[vdW-DF3-opt2] Zn3NCl2I (space group Pm): formation energy = -0.73 eV/atom
[MACE-MPA-0 (machine-learned potential)] BaSrSnTe3 (space group C2/m): formation energy = -1.25 eV/atom
[r²SCAN] Rb3SbSe4 (space group I-43m): formation energy = -1.03 eV/atom
[rVV10] LaFCl2 (space group P6_3/mmc): formation energy = -3.20 eV/atom
[GGA-PBEsol] CsCO3 (space group R-3c): formation energy = -1.43 eV/atom
[GGA-PBEsol] Sc2Ba3O7 (space group I4/mmm): formation energy = -2.85 eV/atom
[PBEsol+SOC] ordered Ge0.4Si0.6 (space group R-3m) (remark: doubtful: it includes the strain energy of another functional's geometry): formation energy = 0.02 eV/atom
[rev-vdW-DF2] InCu2ScO4 (space group P-3m1): formation energy = -1.91 eV/atom
[MS-B86bl] CdSiN2 (space group I-42d) (remark: doubtful: it includes the strain energy of another functional's geometry): formation energy = -0.43 eV/atom
[PET-OMat-S (machine-learned potential)] Al4In3P6As (space group R3m): formation energy = -0.42 eV/atom
[MACE-MPA-0 (machine-learned potential)] Al3PdSc2 (space group R-3m): formation energy = -0.71 eV/atom
[PET-OMat-S (machine-learned potential)] Zn5S2SeTe2 (space group Cm): formation energy = -0.62 eV/atom
[RPA@r2SCAN] V3W2 (space group Fmmm): formation energy = 0.00 eV/atom
[GGA-PBEsol] Hf2MgC (space group P6_3/mmc): formation energy = -0.50 eV/atom
[PET-MAD-S 1.6 (machine-learned potential)] matlockite-type BaFI (space group P4/nmm): formation energy = -3.31 eV/atom
[vdW-DF-cx] HgSn2Pb3Te6 (space group C2/m) (remark: doubtful: it includes the strain energy of another functional's geometry): formation energy = -0.28 eV/atom
[GGA-PBEsol] YZnNiSn2 (space group I-4m2): formation energy = -0.38 eV/atom
[PET-OMat-S (machine-learned potential)] barium azide (space group P2_1/m): formation energy = -0.29 eV/atom [expt.: formation enthalpy = -22.26 kJ/mol (thermochemical measurement)]
[DFT-LDA] Hg4Be2TeSe5 (space group Cm) (remark: doubtful: it includes the strain energy of another functional's geometry): formation energy = -0.34 eV/atom
[GGA-PBEsol] In4PBi2Sb (space group P-4m2): formation energy = 0.01 eV/atom
[vdW-DF3-opt2] Ag2AuTlTiS4 (space group P-42m): formation energy = -0.57 eV/atom
[r²SCAN] In3B4P6As (space group R3m): formation energy = 0.04 eV/atom
[SCAN] Hf2CSe MAX phase (remark: doubtful: it includes the strain energy of another functional's geometry): formation energy = -1.30 eV/atom
[HSE] RhMnTiSi (space group F-43m): formation energy = -0.62 eV/atom